{"compound": "ordered Sr₀.₅Ca₀.₅SiF₆", "space_group": "R-3, no. 148", "method": "DFT (r2SCAN)", "ΔE_f [eV per atom]": -3.77}
{"compound": "NiTeSe₅", "space_group": "P1, no. 1", "method": "r²SCAN+rVV10", "ΔE_f [eV per atom]": -0.04}
{"compound": "Mg₃Ru₂In₅", "space_group": "Pm, no. 6", "method": "DFT (r2SCAN)", "ΔE_f [eV per atom]": -0.08}
{"compound": "BiFe₃O₆", "space_group": "Pna2₁, no. 33", "method": "r²SCAN+U+rVV10", "ΔE_f [eV per atom]": -1.52}
{"compound": "Ni₂CrO₅", "space_group": "I4₁/amd, no. 141", "method": "r²SCAN+U", "ΔE_f [eV per atom]": -1.41}
{"compound": "MnIr₂B", "space_group": "R3m, no. 160", "method": "DFT (r2SCAN)", "ΔE_f [eV per atom]": -0.34}
{"compound": "SiSe₃", "space_group": "C2/m, no. 12", "method": "r²SCAN+rVV10", "ΔE_f [eV per atom]": -0.31}
{"compound": "La2AgO4", "space_group": "I4/mmm", "method": "hybrid DFT (HSE06)", "ΔE_f [eV per atom]": -2.52}
{"compound": "LaMnHfO5", "space_group": "P4/nmm", "method": "r²SCAN+U", "ΔE_f [eV per atom]": -3.15}
{"compound": "TcMn2B", "space_group": "Cmcm", "method": "DFT (r2SCAN)", "ΔE_f [eV per atom]": -0.28}
{"compound": "BiGeS₄", "space_group": "P1, no. 1", "system": "spin polarisation off", "method": "r²SCAN+rVV10", "ΔE_f [eV per atom]": -0.24}
{"compound": "Li₂CdSnGe", "space_group": "Imma, no. 74", "method": "DFT (r2SCAN)", "ΔE_f [eV per atom]": -0.25}
{"compound": "LaSbS₄", "space_group": "P-1, no. 2", "system": "spin polarisation off", "method": "r²SCAN+rVV10", "ΔE_f [eV per atom]": -1.11}
{"compound": "CdOI₂", "space_group": "R3m, no. 160", "method": "r²SCAN+rVV10", "ΔE_f [eV per atom]": -0.47}
{"compound": "Li7SbSe2", "space_group": "I4/mmm", "method": "DFT (r2SCAN)", "ΔE_f [eV per atom]": -1.13}
{"compound": "Y₃NiBS₇", "space_group": "P6₃, no. 173", "method": "DFT (r2SCAN)", "ΔE_f [eV per atom]": -1.68}
{"compound": "Pt₃Se₂", "space_group": "P-1, no. 2", "method": "r²SCAN+rVV10", "ΔE_f [eV per atom]": -0.32}
{"compound": "WFe₃Ge₄", "space_group": "R3, no. 146", "method": "r²SCAN+rVV10", "ΔE_f [eV per atom]": 0.10}
{"compound": "CuMoO₄", "space_group": "C2/m, no. 12", "measured": "CuMoO4 (P-1): formation enthalpy -226.6 kcal/mol", "method": "DFT (r2SCAN)", "ΔE_f [eV per atom]": -1.57}
{"compound": "BaNi₂HfO₆", "space_group": "Immm, no. 71", "method": "r²SCAN+U", "ΔE_f [eV per atom]": -2.26}
{"compound": "FeTa₃N₆", "space_group": "P-1, no. 2", "method": "DFT (r2SCAN)", "ΔE_f [eV per atom]": -1.00}
{"compound": "Ti₂GeO₅", "space_group": "P2₁/c, no. 14", "method": "r²SCAN+U", "ΔE_f [eV per atom]": -2.80}
{"compound": "Cs4(OH)I3", "space_group": "P4mm", "method": "DFT (r2SCAN)", "ΔE_f [eV per atom]": -1.63}
{"compound": "Al₂RuVO₆", "space_group": "R32, no. 155", "method": "r²SCAN+U", "ΔE_f [eV per atom]": -2.58}
{"compound": "PbMg₂O₄", "space_group": "Imma, no. 74", "method": "HSEsol", "ΔE_f [eV per atom]": -1.97}
{"compound": "TiSi₂N₄", "space_group": "Pnma, no. 62", "method": "DFT (r2SCAN)", "ΔE_f [eV per atom]": -1.37}
{"compound": "Mn₂Co₁₂P₇", "space_group": "P2₁/m, no. 11", "method": "DFT (r2SCAN)", "ΔE_f [eV per atom]": -0.51}
{"compound": "LiFeO₂", "space_group": "Fdd2, no. 43", "measured": "LiFeO2 (alloy, Fm-3m): formation enthalpy -750.7 kJ/mol, or -1.945 eV/atom (solution calorimetry)", "method": "hybrid DFT (HSE06)", "ΔE_f [eV per atom]": -1.84}
{"compound": "Y₂FeMoO₆", "space_group": "P2₁/c, no. 14", "method": "hybrid DFT (HSE06)", "ΔE_f [eV per atom]": -2.73}
{"compound": "Nb₈C", "space_group": "C2/m, no. 12", "method": "DFT (r2SCAN)", "ΔE_f [eV per atom]": -0.12}
{"compound": "NiCu3", "space_group": "Pm-3m", "method": "DFT (r2SCAN)", "ΔE_f [eV per atom]": 0.03}
{"compound": "CaGeP₂", "space_group": "I-42d, no. 122", "method": "DFT (r2SCAN)", "ΔE_f [eV per atom]": -0.64}